Computed values

1. monoclinic La<sub>2</sub>BeGeO<sub>6</sub> (C2), temperature: 300: Boltzmann equation in the hybrid HSE06 mean phonon thermal conductivity at 300 K from Boltzmann transport with the HSE06 hybrid functional 12.00 W/(m K), lowest principal lattice thermal conductivity (LTC) at 300 K from an HSE06 phonon BTE calculation 4.65 W/(m K), ratio of κ<sub>L</sub> along the most conductive direction to that along the least conductive at 300 K (Boltzmann transport, HSE06) 3.42, mean relative phonon linewidth at 300 K (BTE, HSE06) 1.43 %, off-diagonal share of the lattice thermal conductivity at 300 K in an HSE06 BTE calculation 2.56 %
2. monoclinic ordered Cs<sub>0.5</sub>Na<sub>0.5</sub>VSi<sub>2</sub>O<sub>6</sub> (C2/m), temperature: 300: Boltzmann equation in the hybrid HSE06 (remark: without scattering by spins) mean phonon thermal conductivity at 300 K from Boltzmann transport with the HSE06 hybrid functional 10.50 W/(m K), lowest principal lattice thermal conductivity (LTC) at 300 K from an HSE06 phonon BTE calculation 1.60 W/(m K), ratio of κ<sub>L</sub> along the most conductive direction to that along the least conductive at 300 K (Boltzmann transport, HSE06) 9.66
3. orthorhombic HgGa<sub>2</sub>SiP<sub>4</sub> (Pmn2<sub>1</sub>), temperature: 300, grain: 50: Boltzmann equation in the hybrid HSE06 mean phonon thermal conductivity at 300 K from Boltzmann transport with the HSE06 hybrid functional 12.01 W/(m K), lowest principal lattice thermal conductivity (LTC) at 300 K from an HSE06 phonon BTE calculation 10.17 W/(m K), ratio of κ<sub>L</sub> along the most conductive direction to that along the least conductive at 300 K (Boltzmann transport, HSE06) 1.33, mean relative phonon linewidth at 300 K (BTE, HSE06) 0.69 %, off-diagonal share of the lattice thermal conductivity at 300 K in an HSE06 BTE calculation 0.62 %, HSE06 mean lattice thermal conductivity κ<sub>lat</sub> at 300 K including boundary scattering in 50 nm grains 2.9 W/(m K)
4. tetragonal CrF<sub>2</sub> (P4<sub>2</sub>/mnm), temperature: 300: Boltzmann equation in the hybrid HSE06 (remark: without scattering by spins) mean phonon thermal conductivity at 300 K from Boltzmann transport with the HSE06 hybrid functional 8.87 W/(m K), κ<sub>L</sub> along the lowest-κ<sub>L</sub> direction (HSE06, 300 K) 2.55 W/(m K), HSE06 anisotropy ratio (max/min) of the lattice thermal conductivity at 300 K 8.4
5. h-BN-type MgO, temperature: 300, grain: 20: Boltzmann equation in the hybrid HSE06 mean phonon thermal conductivity at 300 K from Boltzmann transport with the HSE06 hybrid functional 78.01 W/(m K), lowest principal lattice thermal conductivity (LTC) at 300 K from an HSE06 phonon BTE calculation 56.11 W/(m K), ratio of κ<sub>L</sub> along the most conductive direction to that along the least conductive at 300 K (Boltzmann transport, HSE06) 2.17, mean relative phonon linewidth at 300 K (BTE, HSE06) 0.80 %, off-diagonal share of the lattice thermal conductivity at 300 K in an HSE06 BTE calculation 0.00 %, HSE06 mean lattice thermal conductivity κ<sub>lat</sub> at 300 K including boundary scattering in 20 nm grains 19.6 W/(m K) [measured: MgO (Fm-3m): thermal conductivity = 37.7 W/(m K) (298 K)]
6. CuCrO2 (P63/mmc), temperature: 300: Boltzmann equation in the hybrid HSE06 (remark: without scattering by spins) mean phonon thermal conductivity at 300 K from Boltzmann transport with the HSE06 hybrid functional 78.24 W/(m K), lowest principal lattice thermal conductivity (LTC) at 300 K from an HSE06 phonon BTE calculation 70.90 W/(m K), ratio of κ<sub>L</sub> along the most conductive direction to that along the least conductive at 300 K (Boltzmann transport, HSE06) 1.31 [measured: CuCrO2 (R-3m): thermal conductivity = 5.5 W/(m K) (polycrystal, 300 K)]
7. orthorhombic Pb<sub>4</sub>Sn<sub>2</sub>Sb<sub>2</sub>O<sub>13</sub> (C222<sub>1</sub>), temperature: 300: Boltzmann equation in the hybrid HSE06 mean phonon thermal conductivity at 300 K from Boltzmann transport with the HSE06 hybrid functional 1.05 W/(m K), lowest principal lattice thermal conductivity (LTC) at 300 K from an HSE06 phonon BTE calculation 1.01 W/(m K), ratio of κ<sub>L</sub> along the most conductive direction to that along the least conductive at 300 K (Boltzmann transport, HSE06) 1.06, mean relative phonon linewidth at 300 K (BTE, HSE06) 6.50 %, off-diagonal share of the lattice thermal conductivity at 300 K in an HSE06 BTE calculation 62.00 %
8. rutile HfO2 (P42/mnm), temperature: 300: Boltzmann equation in the hybrid HSE06 mean phonon thermal conductivity at 300 K from Boltzmann transport with the HSE06 hybrid functional 27.78 W/(m K), κ<sub>L</sub> along the lowest-κ<sub>L</sub> direction (HSE06, 300 K) 23.5 W/(m K), ratio of κ<sub>L</sub> along the most conductive direction to that along the least conductive at 300 K (Boltzmann transport, HSE06) 1.55, mean relative phonon linewidth at 300 K (BTE, HSE06) 1.36 %, off-diagonal share of the lattice thermal conductivity at 300 K in an HSE06 BTE calculation 0.76 % [measured: HfO2 (phase not stated): thermal conductivity = 1.1 W/(m K) (298 K)]
9. Be3V2O8 (P-4), temperature: 300: Boltzmann equation in the hybrid HSE06 mean phonon thermal conductivity at 300 K from Boltzmann transport with the HSE06 hybrid functional 18.56 W/(m K), κ<sub>L</sub> along the lowest-κ<sub>L</sub> direction (HSE06, 300 K) 18.5 W/(m K), ratio of κ<sub>L</sub> along the most conductive direction to that along the least conductive at 300 K (Boltzmann transport, HSE06) 1.00, mean relative phonon linewidth at 300 K (BTE, HSE06) 0.84 %, off-diagonal share of the lattice thermal conductivity at 300 K in an HSE06 BTE calculation 1.34 %
10. monoclinic FeF<sub>4</sub> (C2/c), temperature: 300: Boltzmann equation in the hybrid HSE06 (remark: without scattering by spins) mean phonon thermal conductivity at 300 K from Boltzmann transport with the HSE06 hybrid functional 1.11 W/(m K), lowest principal lattice thermal conductivity (LTC) at 300 K from an HSE06 phonon BTE calculation 0.58 W/(m K), ratio of κ<sub>L</sub> along the most conductive direction to that along the least conductive at 300 K (Boltzmann transport, HSE06) 2.37
11. BeH2 (I-42d), temperature: 300: Boltzmann equation in the hybrid HSE06 mean phonon thermal conductivity at 300 K from Boltzmann transport with the HSE06 hybrid functional 17.18 W/(m K), lowest principal lattice thermal conductivity (LTC) at 300 K from an HSE06 phonon BTE calculation 15.01 W/(m K), ratio of κ<sub>L</sub> along the most conductive direction to that along the least conductive at 300 K (Boltzmann transport, HSE06) 1.22, mean relative phonon linewidth at 300 K (BTE, HSE06) 3.60 %, off-diagonal share of the lattice thermal conductivity at 300 K in an HSE06 BTE calculation 2.97 %
12. Cu3GeTaNb2O11 (C2/c), temperature: 300: Boltzmann equation in the hybrid HSE06 mean phonon thermal conductivity at 300 K from Boltzmann transport with the HSE06 hybrid functional 3.76 W/(m K), mean relative phonon linewidth at 300 K (BTE, HSE06) 1.99 %, off-diagonal share of the lattice thermal conductivity at 300 K in an HSE06 BTE calculation 17.74 %